At the DFT (PBEsol) level, a (001)-oriented film of HfO2 (hafnium oxide) (approx. thickness 8 Å, V instead of the outermost Hf) shows a valence band maximum below the vacuum level of 4.8 eV.
At the MS2 level, AuLaO2(11-20) [#166] (7.8 Å thick film) shows a valence band maximum below the vacuum level of 4.4 eV.
At the revPBE level, the (110) surface of zinc-blende CdTe [F-43m] (7.0 Å film) shows a valence band maximum below the vacuum level of 5.1 eV. In experiments on it, the ionisation energy is 5.78 eV ((110) face).
According to HSE06@PBE, Hf2MgO5(010) [#63] (10.4 Å thick film) has a valence band maximum below the vacuum level of 8.4 eV.
According to DFT (PBEsol), the (100) surface of MgTa2O6 [P42/mnm] (7.1 Å film) has a valence band maximum below the vacuum level of 8.0 eV.
At the PW91 level, AlIn2P2As(11-20) [#156] (4.2 Å thick film) shows a valence band maximum below the vacuum level of 5.4 eV.
According to DFT (PBE), wurtzite cadmium selenide(11-20) [#186] (6.4 Å thick film) has a valence band maximum below the vacuum level of 5.8 eV. Experiment gives CdSe (wurtzite, P63mc) an ionisation energy of 6.62 eV (photothreshold).
At the DFT (PBEsol) level, the (110) surface of Y2Sc2InN5 [I4mm] (9.4 Å film) shows a valence band maximum below the vacuum level of 3.5 eV.